Computed values

* HfPbAg2O4 (P-3m1): MACE-MPA-0 (machine-learned potential) elastic constant C44 4.37 GPa
* NiCo3Fe4 (Im-3m): PBE density of states within about 0.2 eV of the Fermi level 1.067 states/eV per atom, spin polarisation near the Fermi level -71.65 %, shear modulus (Hill average) 60.50 GPa, Young's modulus (Hill average) 164.1 GPa, elastic constant C11 216.7 GPa, elastic constant C12 177.0 GPa
* SiGe (P3m1), -1% biaxial strain in the (10-10) plane: Tersoff (force field) (remark: without LO-TO splitting) top optical phonon 516 cm-1; vs measured: Si0.5Ge0.5 (diamond-type random alloy, Fd-3m): highest zone-centre phonon 490 cm⁻¹ (film, 300 K, Raman scattering)
* Zr2SrBaO6 (P4/mmm), P4/mmm site ordering, fraction of unlike pairs = 67%: rigid-ion Morse (force field) (remark: doubtful: the cells may differ in a second way, such as a distortion that only some of them made, so their differences needn't come from the stated change) volume 14.6 Å³/atom
* V2Li2O3Te3 (R3): PBEsol density 5.169 g/cm³, mean distance to the nearest neighbour 2.188 Å, lattice constant a 5.570 Å, lattice constant c 19.60 Å, mean distance from the V site to its 3 nearest neighbours 1.876 Å
* cubic PbTiO3 (Pm-3m), at 10 GPa: PET-OMat-S+D3(BJ) (machine-learned potential) volume 11.7 Å³/atom; vs measured: PbTiO3 (P4mm) at ambient pressure: volume 12.67 Å³/atom (158 K, diffraction)
* Li3As (Pm-3m): SCAN volume 15.3 Å³/atom; vs measured: Li3As (P63/mmc): volume 16.27 Å³/atom (diffraction)
* HgNa2O2 (I4/mmm), +2.4% biaxial (001) strain at constant perpendicular cell length: WC mean electron mass 0.55 m_e
* wurtzite ZnS (P63mc), -3% axial strain in the [11-20] direction: GW (G0W0@PBE) calculated band gap 3.33 eV; vs measured: unstrained ZnS (2H, P63mc): band gap 3.91 eV (2 K, gap at Gamma)
* In2O3 (Pbcn), (001) biaxial strain, ε = +0.5%: r2SCAN calculated band gap 1.51 eV; vs measured: unstrained In2O3 (Ia-3): band gap 2.7 eV (300 K, indirect)
* ReMoW2S8 (P3m1): PBEsol (remark: doubtful: it includes the strain energy of another functional's geometry) energy of formation -0.85 eV/atom
* Zn2Cd2S3Se (Pmm2): B3LYP calculated band gap 2.67 eV
* CsNaGeF6 (F-43m), lattice fixed to that of NaTlGeF6: PBE calculated smallest direct gap 5.744 eV
* NiAl (R-3m): AM05 density of states within about 0.2 eV of the Fermi level 0.406 states/eV per atom, mean Fermi velocity 6.223 10⁵ m/s
* cubic double perovskite WZnBa2O6, -1.2% axial strain in the [110] direction: LDA calculated band gap 2.86 eV
* Zn2MgO3 (Cm): PBEsol (remark: doubtful: it includes the strain energy of another functional's geometry) energy relative to the Cmc21 order with 33% unlike pairs -1.271 meV/atom
* 4H-SiC (P63mc), +1.6% biaxial (11-20) strain at constant perpendicular cell length: PBE+rVV10L hole mass (harmonic mean over directions) 0.663 m_e; vs measured: unstrained SiC (4H, P63mc): hole mass 1 m_e (density-of-states)
* Ge4S7Se (R3m): PBEsol (remark: doubtful: it includes the strain energy of another functional's geometry) energy of formation -0.26 eV/atom
* ZrTaCN (Pmm2), at p = 4 GPa: PBEsol density of states within about 0.2 eV of the Fermi level 0.776 states/eV per atom, mean Fermi velocity 3.043 10⁵ m/s
* ScLaO3 (C2/m), (100) biaxial strain, ε = -1.5%: PBEsol hole mass (harmonic mean over directions) 1.577 m_e, energy relative to the unstrained cell 4.805 meV/atom, mean in-plane stress, positive in tension -3.178 GPa
* Sc2Ge2S5 (P-3m1): r2SCAN mean electron mass 0.43 m_e
* Al2AsSb (Pmn21), -1.5% axial strain in the [010] direction: MACE-MPA-0 (machine-learned potential) volume 26.1 Å³/atom
* Nb2RuFe (P4/mmm): PBE energy of formation -0.16 eV/atom
* HfSnSi2O8 (I-4m2): PBEsol volume 10.7 Å³/atom
* Sn2Zn2Ba (P4/nmm): PBEsol calculated band gap 0.00 eV
* CoFe3Cs4F12 (R-3m): PBE+U largest spin moment on one atom 3.770 μB
* CSi3 (Fmm2): optB88-vdW density of states within about 0.2 eV of the Fermi level 0.061 states/eV per atom
* ZnCdS2 (P-4m2), lattice fixed to that of CdZnSe2: LDA elastic constant C33 64.94 GPa, elastic constant C44 34.83 GPa, Poisson's ratio (Hill average) 0.218, longitudinal speed of sound in a polycrystal 4.218 km/s, transverse speed of sound in a polycrystal 2.534 km/s, elastic Debye temperature 288.9 K
* SiGe7 (P-43m): PET-MAD-S 1.6 (machine-learned potential) volume 22.5 Å³/atom
* Ga4TeSe2S (P3m1): PBE+D3(BJ) lowest optical phonon at the zone centre (negative if imaginary) 21.53 cm⁻¹
* MoCr2O9 (Cmmm): PW91 volume 13.7 Å³/atom
* CoNbO4 (Cmmm), at 10 GPa: PBEsol lattice constant a 6.246 Å, lattice constant b 6.312 Å, lattice constant c 2.945 Å, density 6.174 g/cm³, mean distance to the nearest neighbour 1.877 Å, shortest distance from Co to its first shell of neighbours 1.850 Å